Computed values

Nb4WCr [#123]; HSE06 hybrid DFT; average volume per atom 16.4 Å3/atom
MgMnPt2 [#65]; HSE06 hybrid DFT; average volume per atom 15.4 Å3/atom
ZrTi2Si2 [#127]; PET-OMAD-S (machine-learned potential); average volume per atom 15.9 Å3/atom
Ga2Al3P3Sb2 [R3m]; DFT (PBEsol); average volume per atom 23.5 Å3/atom
Cs2LiBiCl6 [Fm-3m]; PET-OMat-S (machine-learned potential); average volume per atom 31.1 Å3/atom
AuZnIn2 [P63/mmc]; r2SCAN meta-GGA; average volume per atom 22.4 Å3/atom
Zr4Ta [P-1]; vdW-DF3-opt1; average volume per atom 21.2 Å3/atom
Ba2CaNbO6 [#12], -1.5% axial strain in the [100] direction; DFT (PBEsol); average volume per atom 14.9 Å3/atom
MgTiN2 [#59]; DFT (PBEsol); average volume per atom 11.8 Å3/atom
PdNiGe [#129], +1% axial strain in the [110] direction; r2SCAN+rVV10; average volume per atom 13.4 Å3/atom
Zn2BiS [#166]; SevenNet-l3i5 (machine-learned potential); average volume per atom 21.2 Å3/atom
BeZn3S4 [#215]; DFT (PBEsol); average volume per atom 17.8 Å3/atom
ordered Mg0.5Hg0.5Te [#115]; DFT (PBEsol); average volume per atom 33.9 Å3/atom
Cu7Si [#225], -0.5% axial strain in the [110] direction; DFT (PBEsol); average volume per atom 11.4 Å3/atom
Ti2PtAuIn2 [#187]; BEEF-vdW; average volume per atom 18.6 Å3/atom
Ir4NbV3 [#139]; HSE06 hybrid DFT; average volume per atom 14.0 Å3/atom
CdSiN2 [#122], (001)-plane biaxial strain: -1.2%; DFT-LDA; average volume per atom 11.3 Å3/atom
Rh2AuAl [#123]; WC; average volume per atom 14.6 Å3/atom
Sc3AuGa2AlGe2 [Amm2]; HSE06 hybrid DFT; average volume per atom 18.0 Å3/atom
Ni2GaAl [P4/mmm]; PET-OMat-S (machine-learned potential); average volume per atom 12.2 Å3/atom
ZrIrRhIn [#119]; DFT-LDA; average volume per atom 16.4 Å3/atom
Cu2CrS4 [P-42m]; DFT-LDA; average volume per atom 18.6 Å3/atom
Cs2TiF6 [#225]; DFT-LDA; average volume per atom 18.2 Å3/atom; vs experiment: Cs2TiF6 (P-3m1): volume = 18.59 Å³/atom (295 K, diffraction)
Cs2CaI4 [I4/mmm]; DFT (PBEsol); average volume per atom 49.2 Å3/atom
Sn2CSi [#187]; HSE12s; average volume per atom 21.2 Å3/atom
CsGaS2-mC16 [C2/c]; r2SCAN meta-GGA; average volume per atom 31.6 Å3/atom; vs experiment: volume = 30.83 Å³/atom (diffraction)
ordered Mg0.5Zn0.5S0.25Se0.75 [#25]; PBEsol+D3(BJ); average volume per atom 23.3 Å3/atom
TiNbNi2Zn2 [P-3m1]; HSE06 hybrid DFT; average volume per atom 13.5 Å3/atom
YNiB2 [Amm2], at 4 GPa; MACE-MPA-0 (machine-learned potential); average volume per atom 13.2 Å3/atom
Y2ScGaN4 [Pmmm]; vdW-DF3-opt2; average volume per atom 12.8 Å3/atom
ordered Sc2As0.5Sb0.5Bi [#10]; DFT (PBEsol); average volume per atom 24.1 Å3/atom
YScTe [P4/nmm]; HSE06 hybrid DFT; average volume per atom 24.9 Å3/atom